{"formula": "cation-ordered wurtzite Zn₃WN₄", "case": "ion: Cu, by: interstitial, directions: 1", "xc": "a learned potential (on structures that it relaxed and DFT didn't)", "copper interstitial migration energy along the most favorable pathway (machine-learning potential) [eV]": 0.693}
{"formula": "Hf₂AlN MAX phase", "sg": "#194", "xc": "r²SCAN", "volumetric mass density [g/cm³]": 10.57, "E_hull (compound itself excluded from the hull) [meV atom⁻¹]": 34, "crystal binding energy relative to isolated atoms [eV per atom]": 6.45, "DOS at EF [per eV per atom]": 0.32}
{"formula": "Lu₂MoO₆", "sg": "#15", "xc": "r²SCAN", "volumetric mass density [g/cm³]": 8.21, "E_hull (compound itself excluded from the hull) [meV atom⁻¹]": -31, "crystal binding energy relative to isolated atoms [eV per atom]": 6.65}
{"formula": "ordered Ta₀.₇₅Nb₀.₂₅C(201) slab", "sg": "#65", "xc": "r²SCAN", "r²SCAN adsorption energy of CO [eV]": -0.884}
{"formula": "ScHf₅N₆", "sg": "#12", "case": "interstitial Cl atom", "xc": "r²SCAN", "remark": "with one N atom pushed out of its site", "ΔV on adding one Cl atom [Å^3]": 23.6}
{"formula": "Ba₂Ti₆O₁₃", "sg": "#12", "case": "element: Ti", "xc": "PBEsol+U+V (U and V by linear response)", "largest atomic magnetic moment from PBEsol+U+V [Bohr magnetons]": 0.60}
{"formula": "titanium pyroarsenate", "sg": "#15", "xc": "r2SCAN+rVV10", "volume per atom [A^3/atom]": 12.4, "measured": "volume = 12.46 Å³/atom (298 K, diffraction)"}
{"formula": "cyanogen(001) slab", "sg": "#61", "case": "against: Si", "xc": "band alignment in DD-RSH-CAM (as a correction to r2SCAN+rVV10)", "remark": "about 0.5 eV less on a face of like energy", "barrier for electrons from silicon by DD-RSH-CAM [eV]": 1.84, "limiting barrier from silicon by DD-RSH-CAM [eV]": 1.84}
{"formula": "PtGeSe", "sg": "Pca21", "xc": "r2SCANh", "magnetic moment [μ_B/atom]": 0.00}
{"formula": "Cs₁₂Hg₁₁ZnSb₁₂Se₃₆", "sg": "#8", "xc": "HSEsol", "bandgap calculated with spin–orbit coupling (SOC) [eV]": 1.48, "volumetric mass density [g/cm³]": 5.96, "E_hull (compound itself excluded from the hull) [meV atom⁻¹]": 32}
{"formula": "Ba₃Sn₂P₄", "sg": "#14", "xc": "HSE06", "computed Eg [eV]": 1.36}
{"formula": "gahnite (zinc aluminate)", "xc": "G₀W₀@r2SCAN", "bandgap calculated with G0W0 [eV]": 7.26}
{"formula": "Ba₃SnS₄", "sg": "#221", "xc": "r²SCAN", "shear modulus G [GPa]": 25, "Young's modulus (Y) [GPa]": 63}
{"formula": "Ag₂ZnSnTeS₃(111) slab", "sg": "#8", "xc": "r2SCAN+rVV10", "surface energy per unit area [J/m²]": 0.53}
{"formula": "Co₃Sn₄", "sg": "#12", "xc": "r²SCAN", "volume per atom [A^3/atom]": 17.9}
{"formula": "Ag₁₆Al₇SbB₈O₃₂", "sg": "#82", "xc": "HSE06", "ΔEf [eV per atom]": -1.65}
{"formula": "β-K2SO4-type barium orthosilicate(010) slab", "xc": "G₀W₀@r2SCAN, with the vacuum from r2SCAN", "E_vac − E_VBM at the G0W0 level [eV]": 6.99, "E_vac − E_CBM (G_0W_0) [eV]": -0.49}
{"formula": "La5AuTe4", "sg": "I4/m", "xc": "r2SCAN+rVV10", "volumetric mass density [g/cm³]": 7.03, "E_hull (compound itself excluded from the hull) [meV atom⁻¹]": 7, "crystal binding energy relative to isolated atoms [eV per atom]": 5.11, "DOS at EF [per eV per atom]": 0.41}
{"formula": "Ba2CdTeO6", "sg": "Fm-3m", "xc": "HSE06", "computed lowest direct bandgap [eV]": 2.97, "measured": "Ba2CdTeO6 (I4/m): band gap = 3.3 eV (powder, diffuse reflectance)"}
{"formula": "ZrNbSb", "sg": "#62", "xc": "r²SCAN", "mean energy for a set of vacant lattice sites [eV]": 1.75}
{"formula": "Pd₄GeSb(011) slab", "sg": "#62", "xc": "r²SCAN", "surface energy per unit area [J/m²]": 1.03}
{"formula": "FeTe₈S₇O₃₂", "sg": "#1", "xc": "r²SCAN", "bulk modulus B0 [GPa]": 24}
{"formula": "V₂Ga₅", "sg": "#127", "xc": "r²SCAN", "volume per atom [A^3/atom]": 15.4, "measured": "volume = 15.47 Å³/atom (diffraction)"}
{"formula": "Sr2FeCrAsO3", "sg": "P4/nmm", "xc": "HSE06", "computed lowest direct bandgap [eV]": 1.30}
{"formula": "Nb₄GaB", "sg": "#63", "xc": "r²SCAN", "shear modulus G [GPa]": 85, "Young's modulus (Y) [GPa]": 224}
{"formula": "Sb₂Se₂S", "sg": "#62", "xc": "r2SCAN+rVV10", "volume per atom [A^3/atom]": 26.4}
{"formula": "YTiPt₆", "sg": "#123", "xc": "r²SCAN", "magnetic moment [μ_B/atom]": 0.00}
{"formula": "rock salt yttrium bismuthide", "xc": "r²SCAN", "volumetric mass density [g/cm³]": 7.83, "E_hull (compound itself excluded from the hull) [meV atom⁻¹]": -277, "crystal binding energy relative to isolated atoms [eV per atom]": 4.33, "DOS at EF [per eV per atom]": 0.11}
{"formula": "MgB4", "sg": "Pnma", "xc": "HSE06", "volume per atom [A^3/atom]": 8.8, "measured": "volume = 9.04 Å³/atom (diffraction)"}
{"formula": "La₂Sc₂O", "sg": "#123", "xc": "r²SCAN", "magnetic moment [μ_B/atom]": 0.00}
{"formula": "ScNiSn", "sg": "P-62c", "case": "(10-10) surface, no spin", "xc": "r²SCAN", "surface energy per unit area [J/m²]": 1.49}
{"formula": "Y₁₆Mo₁₅SbO₄₈(001) slab", "sg": "#2", "xc": "r2SCAN+U", "surface energy per unit area [J/m²]": 1.62}